Computed values

[r2SCAN-L] monoclinic ordered W₀.₂₅Mo₀.₇₅S₀.₂₅Se₁.₇₅ [Pm, monoclinic] (remark: doubtful: it includes the strain energy of another functional's geometry): formation energy per atom = -0.71 eV atom⁻¹
[r2SCAN meta-GGA] rhombohedral ordered Ba₀.₅Ca₁.₅Rh₃Cu [R3m, rhombohedral]: formation energy per atom = -0.31 eV atom⁻¹
[vdW-DF-cx] tetragonal ordered Hf₀.₅Zr₀.₅In₃ [P4/mmm, tetragonal] (remark: doubtful: it includes the strain energy of another functional's geometry): formation energy per atom = -0.19 eV atom⁻¹
[PET-OMAD-S+D3(BJ) (machine-learned potential)] triclinic BiSbS₄ [P1, triclinic], P1 order with 50% unlike pairs: formation energy per atom = -0.43 eV atom⁻¹
[TM] orthorhombic Ge₂SnC₂ [Ima2, orthorhombic] (remark: doubtful: it includes the strain energy of another functional's geometry): formation energy per atom = 0.61 eV atom⁻¹
[r2SCAN meta-GGA] orthorhombic Sb₂Te₂Se [Immm, orthorhombic]: formation energy per atom = -0.11 eV atom⁻¹
[GGA-PBEsol] tetragonal BaCeMn₂O₆ [P4/mmm, tetragonal]: formation energy per atom = -2.50 eV atom⁻¹
[GGA-PBEsol] tetragonal TiMn₄Mo₅ [P4/mmm, tetragonal]: formation energy per atom = 0.08 eV atom⁻¹
[r2SCAN meta-GGA] Hf2VGe2 [P4/mbm]: formation energy per atom = -0.64 eV atom⁻¹
[vdW-DF-C09] tetragonal Pb₂ScTaO₆ [P4/mmm, tetragonal] (remark: doubtful: it includes the strain energy of another functional's geometry): formation energy per atom = -2.61 eV atom⁻¹
[GGA-PBEsol] hexagonal Mn₄C₂PSe [P-6m2, hexagonal]: formation energy per atom = -0.18 eV atom⁻¹
[r2SCAN meta-GGA] rhombohedral LiSc₄Co₂ [R-3m, rhombohedral] (remark: doubtful: it relaxed to a cell whose proportions differ from the given one's by over 8%): formation energy per atom = -0.06 eV atom⁻¹
[GGA-PBEsol] trigonal Zr₃NbGa₂C₂ [P-3m1, trigonal], P-3m1 order with 0% unlike pairs: formation energy per atom = -0.75 eV atom⁻¹
[r2SCAN meta-GGA] tetragonal MoFe₂Pt [I-4m2, tetragonal] (remark: doubtful): formation energy per atom = -0.05 eV atom⁻¹
[GGA-PBEsol] orthorhombic Ir₂GaB [Cmcm, orthorhombic]: formation energy per atom = -0.31 eV atom⁻¹
[SCAN+rVV10] 1T-TiS₂ [P-3m1, trigonal]: formation energy per atom = -1.58 eV atom⁻¹ [expt.: formation enthalpy = -407 kJ/mol (powder, thermochemical tables of Kubaschewski et al.)]